DFT results

(302)-oriented orthorhombic BaSe4Sm2 surface (Pnma) by r²SCAN+rVV10 -> surface energy σ 0.80 J m⁻²
orthorhombic LaPS (Pnma) by HSE -> volume per atom 23.0 A^3/atom
monoclinic potassium triniobate (P21/m) by DD-RSH-CAM with spin-orbit coupling -> calculated DD-RSH-CAM minimum direct gap minus fundamental gap 0.07 eV
orthorhombic Ba2O5Y2 (Ima2), neutral Ba vacancy by r²SCAN -> change in total cell magnetization due to one vacancy 2 μ_B
GdCuS2 (P21/c) by HSE -> volume per atom 19.1 A^3/atom [experiment: volume = 18.79 Å³/atom (diffraction)]
YOs2SiC (Cmcm) by r²SCAN+rVV10 -> volume per atom 15.1 A^3/atom
hexagonal cobalt carbodiimide (P63/mmc) by HSE -> calculated band gap Eg 3.20 eV
orthorhombic Al4FeLa (Pmma) by r²SCAN -> calculated band gap Eg 0.00 eV
tetragonal Co5Ga4Mn (P4/mmm) by r²SCAN -> D_calc 8.92 g/cm³, formation energy ΔEcp relative to the most competing phases 13 meV per atom, crystal binding energy relative to isolated atoms 4.02 eV per atom, D(EF) 0.35 per eV per atom
monoclinic arsenic tritelluride (P21/c) by the study of doping limits (r²SCAN+rVV10, against HSE06's band edges) -> n-type Fermi-level pinning position below the conduction band edge 0.111 eV
monoclinic NaO3PbRb (C2/c) by r²SCAN -> ΔHf -1.39 eV per atom
orthorhombic Ag2BaSiTe4 (I222) by r²SCAN+rVV10 -> D_calc 5.88 g/cm³, formation energy ΔEcp relative to the most competing phases 13 meV per atom, crystal binding energy relative to isolated atoms 3.54 eV per atom
orthorhombic B3FeTi (Cmcm) by r²SCAN -> shear modulus of elasticity 221 GPa, Young modulus 506 GPa
rhombohedral AsGeTe3 (R-3) by r²SCAN+rVV10 -> shear modulus of elasticity 16 GPa, Young modulus 41 GPa
monoclinic Ga4Y3Zn7 (C2/m), B in an interstitial position by r²SCAN -> partial atomic volume of a single added B atom 13.2 Å^3, Δμ_tot of the cell upon incorporation of a single B atom 0.00 μ_B
tetragonal Ba2HfO4 (I4/mmm), nonmagnetic calculation by r²SCAN -> ΔHf -3.42 eV per atom
monoclinic F5MgSb (P21/c) by a hybrid's calculation of manganese's light (HSE06 ΔSCF on r²SCAN+U's structure, scaled to measurement) -> emission energy Eem of Mn²⁺ 2.168 eV
Ni5Ir6 (P-1) by r²SCAN (remark: 68% if the elements aren't told apart) -> fraction of the Wulff shape covered by the predominant {hkl} family 18 %
monoclinic S4SiSr2 (P21/m) by HSE -> calculated minimum direct band gap 4.17 eV, calculated Eg (with SOC) 3.96 eV [experiment: optical gap = 4.35 eV (roughly, the onset of absorption, at an unstated temperature, by diffuse reflectance, on a powder)]
monoclinic B3Pd16 (C2/c) by RPBE -> ΔE_H (RPBE) -0.39 eV
cubic GaGeNi (F-43m) by r²SCAN -> shear modulus of elasticity 46 GPa, Young modulus 121 GPa
monoclinic Al3Pd (P21/m) by r²SCAN -> ΔE for the lowest-energy site swap of two unlike atoms 0.98 eV
hexagonal AlC2Nb3 (P63/mmc) by r²SCAN -> magnetic moment per atom 0.00 μB per atom
triclinic La4O18Si5W (P1) by r²SCAN -> ΔHf -3.17 eV per atom
monoclinic Nb5Te8 (C2/m) by r²SCAN+rVV10 -> maximum local magnetic moment 1.01 μ_B, magnetization 0.00 T, magnitude of the spin polarization at the Fermi level 0.00 %, FM stabilisation energy against the most favourable competing order -71 meV per magnetic atom
(131)-oriented orthorhombic CoGe2La surface (Cmcm) by r²SCAN (remark: on (131), nearest to Co) -> Ea(NH3* dissociation, r2SCAN) 0.74 eV, DFT-r2SCAN energy of side-by-side NH3 dissociation products -1.25 eV, NH3 dissociation TS energy (r2SCAN) -0.098 eV
tetragonal Nb2RuTa2 (I4/mmm) by r²SCAN -> volume per atom 17.0 A^3/atom
monoclinic P3SbSn2Zn2 (C2) by r²SCANh -> calculated minimum direct band gap 1.15 eV, calculated Eg (with SOC) 1.09 eV, D_calc 4.94 g/cm³, formation energy ΔEcp relative to the most competing phases 35 meV per atom
(31-1)-oriented monoclinic Bi2O2S3Sr2 surface (C2/m) by r²SCAN -> surface energy σ 0.43 J m⁻²
Fe13Si3 (Pm-3m) by r²SCAN -> surface energy of the most stable facet and termination 2.09 J m⁻², work function Φ for the most stable facet and termination 4.68 eV
CaCl2-type platinum(IV) oxide by r²SCAN+rVV10 -> volume per atom 10.6 A^3/atom
monoclinic PtRh2Sn4 (C2/m) by r²SCAN -> shear modulus of elasticity 40 GPa, Young modulus 109 GPa